First-principles data

At the DFT-PBE level, rock-salt FeO (remark: doubtful) shows a ν_VRH of 0.390, a polycrystalline longitudinal sound velocity of 6.448 km s⁻¹, a transverse elastic wave velocity in the polycrystal of 2.735 km s⁻¹ and a Debye temperature from elastic constants of 427.2 K. When it is measured, the longitudinal speed of sound is 6.35 km/s (rock salt, polycrystal), the transverse speed of sound is 3.06 km/s (rock salt, polycrystal) and the Debye temperature is 494 K (rock salt, 298 K, from elastic constants, nonstoichiometric Fe(1-x)O, velocity of sound).

According to DFT-PBEsol, Sn (space group Pm-3m) has a ν_VRH of 0.369. Experimentally, Sn (beta (white tin), I41/amd) has a Poisson's ratio of 0.33.

At the RPBE level, cubic V4CN3 (space group No. 221) shows a ν_VRH of 0.266, a polycrystalline longitudinal sound velocity of 9.303 km s⁻¹, a transverse elastic wave velocity in the polycrystal of 5.250 km s⁻¹ and a Debye temperature from elastic constants of 838.9 K.

According to DFT-PBEsol, Ni4Al3Sn (space group Im-3m) has a ν_VRH of 0.322, a polycrystalline longitudinal sound velocity of 5.998 km s⁻¹, a transverse elastic wave velocity in the polycrystal of 3.075 km s⁻¹ and a Debye temperature from elastic constants of 440.2 K.

At the DFT (LDA) level, zinc-blende ZnSe (space group F-43m) shows a ν_VRH of 0.309, a polycrystalline longitudinal sound velocity of 4.528 km s⁻¹, a transverse elastic wave velocity in the polycrystal of 2.381 km s⁻¹ and a Debye temperature from elastic constants of 285.0 K. Experiment gives ZnSe (F-43m) a Poisson's ratio of 0.28 (zinc blende), a longitudinal speed of sound of 4.27 km/s (298 K), a transverse speed of sound of 2.46 km/s and a Debye temperature of 270 K (calorimetric, T to 0 limit, from fit to heat capacity data).

According to DFT-PBEsol, MgAgAs-type HfNiSn has a ν_VRH of 0.249, a polycrystalline longitudinal sound velocity of 4.871 km s⁻¹, a transverse elastic wave velocity in the polycrystal of 2.814 km s⁻¹ and a Debye temperature from elastic constants of 352.6 K. Experiment gives HfNiSn (F-43m) a Poisson's ratio of 0.223 (half-Heusler, polycrystal, hot-pressed).

At the DFT-PBEsol level, cubic Ba2ZrNbO6 (space group No. 225) shows a ν_VRH of 0.270, a polycrystalline longitudinal sound velocity of 6.787 km s⁻¹, a transverse elastic wave velocity in the polycrystal of 3.812 km s⁻¹ and a Debye temperature from elastic constants of 522.2 K.

At the DFT-PBEsol level, zinc-blende CdS (space group No. 216) shows a ν_VRH of 0.370, a polycrystalline longitudinal sound velocity of 4.205 km s⁻¹, a transverse elastic wave velocity in the polycrystal of 1.912 km s⁻¹ and a Debye temperature from elastic constants of 220.0 K. Experimentally, CdS (P63mc) has a Poisson's ratio of 0.38, a transverse speed of sound of 1.8 km/s (300 K) and a Debye temperature of 215 K (from elastic constants, low-temperature limit, T = 0). Experimentally, CdS (wurtzite, P63mc) has a longitudinal speed of sound of 4.24 km/s.

At the DFT-PBEsol level, BiTiO3 (space group Pm-3m) shows a ν_VRH of 0.380, a polycrystalline longitudinal sound velocity of 5.582 km s⁻¹, a transverse elastic wave velocity in the polycrystal of 2.455 km s⁻¹ and a Debye temperature from elastic constants of 359.8 K.

At the WC level, Ba (space group Im-3m) shows a ν_VRH of 0.221. When it is measured, the Poisson's ratio is 0.28 (bcc, polycrystal, derived from measured elastic moduli).

At the DFT (r2SCAN) level, cubic LaNbO3 (space group No. 221) shows a ν_VRH of 0.415.

According to DFT-PBEsol, Na3AsS4 (space group I-43m) (remark: doubtful) has a ν_VRH of 0.367.

According to PW91, antiperovskite Rb3AuO (space group Pm-3m) has a ν_VRH of 0.249, a polycrystalline longitudinal sound velocity of 2.538 km s⁻¹, a transverse elastic wave velocity in the polycrystal of 1.467 km s⁻¹ and a Debye temperature from elastic constants of 148.0 K.

At the DFT-PBEsol level, cubic RbLiTa2O6 (space group No. 225) shows a ν_VRH of 0.251, a polycrystalline longitudinal sound velocity of 7.137 km s⁻¹, a transverse elastic wave velocity in the polycrystal of 4.114 km s⁻¹ and a Debye temperature from elastic constants of 584.0 K.

According to DFT-PBEsol, Cu (space group Fm-3m) has a ν_VRH of 0.341, a polycrystalline longitudinal sound velocity of 5.111 km s⁻¹, a transverse elastic wave velocity in the polycrystal of 2.511 km s⁻¹ and a Debye temperature from elastic constants of 373.5 K. When it is measured, the Poisson's ratio is 0.34 (polycrystal, 295 K), the longitudinal speed of sound is 5010 m/s, or 5.01 km/s (298 K, rolled), the transverse speed of sound is 2325 m/s (293 K) and the Debye temperature is 315 K (3-layer polytype, calorimetric, Debye curve fitted where Cm = half of 3R).

At the rev-vdW-DF2 level, cubic LuIn3 (space group No. 221) shows a ν_VRH of 0.312, a polycrystalline longitudinal sound velocity of 3.155 km s⁻¹, a transverse elastic wave velocity in the polycrystal of 1.648 km s⁻¹ and a Debye temperature from elastic constants of 190.3 K. Measurements on LuIn3 (Pm-3m) find a Debye temperature of 151 K (single crystal, Grüneisen-Bloch fit to resistivity).

According to DFT-PBE, rock-salt CdSe has a ν_VRH of 0.305, a polycrystalline longitudinal sound velocity of 3.799 km s⁻¹, a transverse elastic wave velocity in the polycrystal of 2.014 km s⁻¹ and a Debye temperature from elastic constants of 233.8 K. In the lab, CdSe (P63mc) shows a Poisson's ratio of 0.37, a longitudinal speed of sound of 3.86 km/s (300 K) and a Debye temperature of 181 K. In the lab, CdSe (hexagonal, class 6mm, P63mc) shows a transverse speed of sound of 1540 m/s (piezoelectrically stiffened shear mode v4D).

At the DFT-PBEsol level, half-Heusler LiZnAs (space group No. 216) shows a ν_VRH of 0.219, a polycrystalline longitudinal sound velocity of 5.040 km s⁻¹, a transverse elastic wave velocity in the polycrystal of 3.025 km s⁻¹ and a Debye temperature from elastic constants of 387.6 K.

According to DFT-PBEsol, cubic GaP (space group No. 205) has a ν_VRH of 0.211, a theoretical Vickers hardness (Hv, empirical model) of 8.799 GPa, a polycrystalline longitudinal sound velocity of 5.910 km s⁻¹, a transverse elastic wave velocity in the polycrystal of 3.576 km s⁻¹ and a Debye temperature from elastic constants of 446.2 K. Measurements on GaP (F-43m) find a Poisson's ratio of 0.31 (single crystal), a Knoop hardness of 9 GPa, a longitudinal speed of sound of 6.32 km/s (298 K) and a transverse speed of sound of 3.75 km/s. Measurements on GaP (cubic, F-43m) find a Debye temperature of 445 K (300 K).

According to WC, C (space group Fd-3m) has a ν_VRH of 0.079, a theoretical Vickers hardness (Hv, empirical model) of 79.74 GPa, a polycrystalline longitudinal sound velocity of 18.03 km s⁻¹, a transverse elastic wave velocity in the polycrystal of 12.19 km s⁻¹ and a Debye temperature from elastic constants of 2229 K. Experimentally, it has a Poisson's ratio of 0.07 (diamond, CVD), a Knoop hardness of 7000 kgf/mm² (diamond, natural), a longitudinal speed of sound of 17.5 km/s (diamond), a transverse speed of sound of 12.35 km/s (295 K, Voigt-Reuss-Hill average of measured elastic constants) and a Debye temperature of 1860 K (diamond, 3-layer polytype, calorimetric, fitted where Cm = half of 3R).

According to DFT (r2SCAN), cubic BaTiO3 (space group No. 221) (using the BaTaO3 cell parameters) has a ν_VRH of 0.204, a polycrystalline longitudinal sound velocity of 6.738 km s⁻¹, a transverse elastic wave velocity in the polycrystal of 4.110 km s⁻¹ and a Debye temperature from elastic constants of 564.3 K. In experiments on unstrained BaTiO3 (P4mm), the Poisson's ratio is 0.31 (polycrystal), the longitudinal speed of sound is 5.47 km/s (thickness mode of piezoelectric plate) and the transverse speed of sound is 3160 m/s (298 K, poled ceramic, constant D).

According to DFT (LDA), inverse perovskite Sc3AlN (using the Sc3InN cell parameters) has a ν_VRH of 0.178, a polycrystalline longitudinal sound velocity of 8.112 km s⁻¹, a transverse elastic wave velocity in the polycrystal of 5.078 km s⁻¹ and a Debye temperature from elastic constants of 650.0 K.

At the DFT-PBEsol level, cubic K3W4O12 (space group No. 229) shows a ν_VRH of 0.252, a polycrystalline longitudinal sound velocity of 7.437 km s⁻¹, a transverse elastic wave velocity in the polycrystal of 4.281 km s⁻¹ and a Debye temperature from elastic constants of 612.2 K.

At the GFN1-xTB (tight binding) level, cubic CSi7 (space group No. 215) shows a ν_VRH of 0.290, a theoretical Vickers hardness (Hv, empirical model) of 7.818 GPa, a polycrystalline longitudinal sound velocity of 8.735 km s⁻¹, a transverse elastic wave velocity in the polycrystal of 4.753 km s⁻¹ and a Debye temperature from elastic constants of 592.7 K.